DFT results

We ran MACE-MPA-0 (machine-learned potential) on Zr4FeRu3Co16 (space group P-43m, #215) and found that its volume per atom is 13.0 Å3/atom.

When Fe4GaSn2Ge (space group I4mm) is calculated with PBEsol, the volume per atom is 13.1 Å3/atom.

When Mn3Fe (space group I4/mmm, #139) is calculated with PBEsol (remark: doubtful), the volume per atom is 10.5 Å3/atom.

We ran PET-OMat-S (machine-learned potential) on In4Ga2SbP5 (space group C2/m, #12) and found that its volume per atom is 21.0 Å3/atom.

When AgHg2AlTe4 (space group I-42m) is calculated with HSE06, the volume per atom is 33.0 Å3/atom.

When MgVO3 (space group Cmcm, #63) is calculated with TM, the volume per atom is 14.0 Å3/atom. When MgVO3 (Cmmm) is measured, the volume is 13.88 Å³/atom (diffraction).

We ran PBEsol on Sc2BiSe (space group R-3m, #166) and found that its volume per atom is 22.7 Å3/atom.

When Sc4SbTe3 (space group Pmm2, #25) is calculated with PBEsol, the volume per atom is 24.8 Å3/atom.

When GeS2 (germanium(IV) sulfide) (space group P42/nmc, #137) is calculated with MACE-MPA-0+D3(BJ) (machine-learned potential), the volume per atom is 22.0 Å3/atom. Measurements on GeS2 (I-42d) find a volume of 22.88 Å³/atom (diffraction).

We ran r2SCAN on Hf2Mn3Ga (space group P63/mmc, #194) and found that its volume per atom is 14.3 Å3/atom.

When AlGaPbBr6 (space group R3, #146) is calculated with LDA, the volume per atom is 29.3 Å3/atom.

When MgIr2In (space group Fm-3m) is calculated with MACE-MPA-0 (machine-learned potential), the volume per atom is 16.2 Å3/atom.